DFT results

| compound | space group | case | lab value | method | result |
|---|---|---|---|---|---|
| In₂Ga₂As₃P | P3m1 | +3% equibiaxial strain in (101̄0) | - | PBE | cell volume per atom 27.2 A^3/atom |
| delta-VN | - | - | volume 8.82 Å³/atom (293 K, diffraction) | RPBE | cell volume per atom 9.0 A^3/atom |
| AuCu₃Sn₄ | P6̄m2 | [11̄00]–[0001] shear strain: +5.4% | - | PBEsol | average nearest-neighbour interatomic distance 2.580 angstrom; shortest center-to-vertex distance in the Au coordination polyhedron 2.649 angstrom; d_max from Au to its first coordination shell 2.882 angstrom |
| Rb₂NiAs₂O₇ | P2₁2₁2 | - | - | PBE+U | magnetic moment 0.17 μB/atom |